Simulation summary

We ran HSE06 hybrid DFT on MnCoSi (Pnma) and found that its magnetic moment per atom is 1.4 Bohr magnetons per atom. When Sc2IrCo (Fm-3m) is calculated with DFT-LDA, the magnetic moment per atom is 0.0 Bohr magnetons per atom. When fct CoPt is calculated with r2SCAN meta-GGA, the magnetic moment per atom is 1.2 Bohr magnetons per atom. As measured, it has a net moment of 1.2 μB/atom. We ran AM05 on Y2Co3RuSi2Ge2 (Pmm2, orthorhombic) (SL with (m, n) = (1, 1)) (remark: doubtful) and found that its magnetic moment per atom is 0.0 Bohr magnetons per atom. We ran DFT-LDA on Mn4Co2SnSi (P-4m2) (1 + 1 superlattice) and found that its magnetic moment per atom is 0.7 Bohr magnetons per atom. When CoFeAl4 (P4/mmm, tetragonal) is calculated with DFT-LDA, the magnetic moment per atom is 0.0 Bohr magnetons per atom. We ran r2SCAN meta-GGA on NbCoNi4 (F-43m, cubic) and found that its magnetic moment per atom is 0.4 Bohr magnetons per atom. When VCrSnC (P-3m1, trigonal) is calculated with DFT (PBEsol), the magnetic moment per atom is 0.3 Bohr magnetons per atom. We ran r²SCAN+SOC on Y2FeAg (P4/mmm) and found that its magnetic moment per atom is 0.3 Bohr magnetons per atom. When samarium oxybromide (P4/nmm, tetragonal) is calculated with HSEsol, the magnetic moment per atom is 1.7 Bohr magnetons per atom. We ran OFR2 on Co2PdNi3 (P3m1, trigonal) and found that its magnetic moment per atom is 1.0 Bohr magnetons per atom. We ran r²SCAN-L on PtCo3 (Pm-3m, cubic) and found that its magnetic moment per atom is 1.4 Bohr magnetons per atom.